Computed values

PBE+D3(BJ) predicts that In3GaSe4 (space group Cm) has a hole mass (harmonic mean over directions) of 0.114 m_e.

PET-OMat-S (machine-learned potential) gives Ta2WNbMo2C3N3 (space group Cm) a volume of 10.6 Å³ per atom.

r2SCAN+rVV10 predicts that a neutral Zn vacancy in zinc metasilicate (ZnSiO3) (space group C2/m, #12) (30-atom cell) has a largest spin moment on one atom of 0.275 μB.

PBEsol predicts that Ba2SnPbO6 (space group Fm-3m) has a shear modulus (Hill average) of 80.33 GPa and a Young's modulus (Hill average) of 198.6 GPa.

rev-vdW-DF2 gives a sheet of SnGeSSe (space group Pmc21) (2 layers) (remark: doubtful) an ionization energy of 5.04 eV.

PBE gives the (100) surface of Li3PS2Se2 (space group P-421m) (12.3 Å film) an ionization energy of 5.93 eV.

PET-OMat-S (machine-learned potential) gives MnP-type PdGe (space group Pnma) a volume of 16.6 Å³ per atom. Measurements on it find a volume of 15.75 Å³/atom (diffraction).

optB88-vdW gives a nanosheet of niobium diselenide (NbSe2) (space group P63/mmc, #194) (3 layers) a density of states within about 0.2 eV of the Fermi level of 0.946 states/eV per atom.

PET-MAD-S 1.6 (machine-learned potential) predicts that ordered Hf0.5Ti0.5 (space group C2/m, #12) has an energy of mixing from Hf and Ti in the P63/mmc structure of 44.28 meV/atom.

PBEsol predicts that a neutral Y vacancy in Y2MgGe2 (space group P4/mbm, #127) (30-atom cell) has a mean outward shift of the defect site's first shell of neighbours of -0.028 Å and a largest shift of a host atom of 0.095 Å.

PBE+D3(BJ) predicts that a sheet of Mn2VSbTe5 (space group P3m1) (2 layers) has a cleavage energy of 0.66 J/m².

revTPSS gives the (1 0 0) face of rutile tin dioxide (space group P42/mnm, #136) (12.1 Å film) an electron affinity of 6.34 eV. As measured, SnO2 (P42/mnm) has an electron affinity of 4.9 eV.

r2SCAN predicts that a neutral Ti vacancy (5-fold site) in titanium dioxide(B) (36-atom cell) has a net spin moment of the cell of 2 μB and a largest spin moment on one atom of 0.406 μB.

PBEsol gives the (1 0 0) face of aluminum niobate (AlNbO4) (space group P21, #4) (9.7 Å film) an electron affinity of 4.97 eV.

PBE+D3(BJ) predicts that a nanosheet of rhombohedral antimony selenide (space group R-3m, #166) (1 layer) has a formation energy of -0.20 eV per atom.

BLYP predicts that the (10-10) face of molybdenum mononitride (MoN) (space group P63/mmc, #194) (4.9 Å film) has a density of states within about 0.2 eV of the Fermi level of 0.530 states/eV per atom.